Computed values

| compound | space group | case | theory | remark | result | experiment |
|---|---|---|---|---|---|---|
| Zn₆S₅O | Pm | - | hybrid DFT (HSE06) | - | average volume per atom 18.5 Å^3/atom | - |
| NbAlSr₂O₆ | I4/m | - | DFT-PBEsol | - | me* 0.89 m₀ | - |
| FeLiF₆ | R3̄ | - | DFT (r2SCAN) | doubtful | hole effective mass (harmonic mean over directions) 6.593 m₀ | - |
| AgRbCsSb | Ama2 | - | DFT (r2SCAN) | doubtful | hole effective mass (harmonic mean over directions) 2.056 m₀ | - |
| MnCd₂I₅Cl | Cm | uniaxially strained by -1.5% along [100] | hybrid DFT (HSE06) | - | theoretical band gap 3.03 eV | - |
| P₈SeS₃ | P1 | - | rVV10 | - | ΔHf -0.06 eV per atom | - |
| CoMn | Pmma | +1% (001) biaxial strain | PET-OMat-S (machine-learned potential) | - | minimum optical phonon frequency ω_min at the Γ point (imaginary modes negative) 155.5 cm⁻¹ | - |
| AsTeS | C2/m | - | PET-OMAD-S (machine-learned potential) | doubtful: it relaxed to a cell whose proportions differ from the given one's by over 8% | minimum optical phonon frequency ω_min at the Γ point (imaginary modes negative) 46.20 cm⁻¹ | - |
| ScGa4AlN6 | P3m1 | - | hybrid DFT (HSE06) | - | theoretical smallest direct gap 3.520 eV | - |
| Ga₂InSi | Pmmm | fixed InGa₂Al cell | HSE12 | doubtful: the k-mesh, or the interpolation on it, may be too coarse | N(E) within ~0.2 eV of EF 0.392 states/eV per atom; average vF 9.836 10⁵ m/s | - |
| GaIn₂NSb₂ | P3m1 | +1.5% (112̄0) biaxial strain | DFT (r2SCAN) | - | a-axis length 4.182 Å; lattice parameter c 10.62 Å; mass per unit volume 5.833 g/cm³; average nearest-neighbor distance 2.425 Å; minimum first-shell distance around Sb 2.593 Å; longest center-to-vertex distance in the Sb coordination polyhedron 2.914 Å | - |
| LiHg2TlTe2Se2 | C2 | - | DFT-PBEsol | without LO-TO splitting | highest phonon wavenumber at q = 0 (without LO–TO splitting) 369 cm⁻¹ | - |
| Sr6Se3TeS2 | C2/m | on the lattice of Ba6Se3TeS2 | r2SCAN0 | - | theoretical band gap 4.14 eV | - |
| CuSrH₃ | Cmc2₁ | P = 2.5 GPa | DFT-PBEsol | without LO-TO splitting | highest phonon wavenumber at q = 0 (without LO–TO splitting) 1588 cm⁻¹ | - |
| AlAgS₂ | P3m1 | - | DFT (r2SCAN) | - | average volume per atom 18.3 Å^3/atom | volume 18.14 Å³/atom (diffraction) |
| SnRuNb₆ | Pm3̄ | - | DFT-PBEsol | - | ΔHf -0.19 eV per atom | - |
| BaIr2P2 | I4/mmm | on the lattice of BaIr2As2 | DFT (r2SCAN) | - | ρ × λ parallel to the c axis 17.18 10⁻¹⁶ Ω m² | - |
| YCrSi | P4/nmm | - | optB88-vdW | not the ground state; doubtful | ΔHf -0.39 eV per atom | - |
| InTaZr₂ | P4/mmm | - | hybrid DFT (HSE06) | - | minimum optical phonon frequency ω_min at the Γ point (imaginary modes negative) 112.2 cm⁻¹ | - |
| PtFeSrP₂ | I4̄m2 | - | MACE-MPA-0 (machine-learned potential) | without LO-TO splitting | highest phonon wavenumber at q = 0 (without LO–TO splitting) 285 cm⁻¹ | - |
| AlSc₂Ga₂N₅ | R3m | - | DFT (r2SCAN) | - | a-axis length 3.048 Å; lattice parameter c 37.13 Å; mass per unit volume 5.442 g/cm³; average nearest-neighbor distance 2.136 Å; minimum first-shell distance around Ga 2.117 Å; longest center-to-vertex distance in the Ga coordination polyhedron 2.151 Å | - |
| rock salt GaN | Fm3̄m | +4.5% (110) biaxial strain, out-of-plane dimension fixed | DFT (r2SCAN) | - | energy difference ΔE with respect to the unstrained lattice 65.51 meV per atom; mean in-plane stress σ∥ (positive = tensile) 22.45 GPa | - |
| Li2S | Pnma | -0.5% biaxial strain in the (100) plane | HSE06+BSE | - | index of refraction n at a wavelength of 589 nm accounting for electron-hole attraction 2.391 | - |
| YHSe2 | Pmn21 | - | HSE06+D3 | - | average volume per atom 24.8 Å^3/atom | - |
| Al₃PtNb₂ | Cmmm | +1% (001) biaxial strain | DFT (r2SCAN) | - | average volume per atom 16.0 Å^3/atom | - |
| Zr₃N₂S | P6₃/mmc | - | DFT (LDA) | - | theoretical band gap 0.00 eV | - |
| Sn₂Ge₂STe₃ | Pm | - | rVV10 | - | bulk elastic modulus 25 GPa | - |
| Zn₃MgSTe₃ | Pm | - | DFT (r2SCAN) | - | me* 0.17 m₀ | - |
| GaIn₂Zr | I4/mmm | - | hybrid DFT (HSE06) | without LO-TO splitting | highest phonon wavenumber at q = 0 (without LO–TO splitting) 193 cm⁻¹ | - |
| Ag2MgZnAs2 | P-4m2 | - | PET-OMat-S (machine-learned potential) | - | average volume per atom 20.7 Å^3/atom | - |
| ScHf3O2S2 | P3m1 | on the lattice of ScHf3C2S2 | DFT (r2SCAN) | - | N(E) within ~0.2 eV of EF 0.715 states/eV per atom | - |
| Cr3Si-type SnMo₃ | - | -1% (001) biaxial strain | DFT-PBEsol | - | N(E) within ~0.2 eV of EF 0.590 states/eV per atom; energy difference ΔE with respect to the unstrained lattice 4.976 meV per atom; mean in-plane stress σ∥ (positive = tensile) -5.027 GPa | - |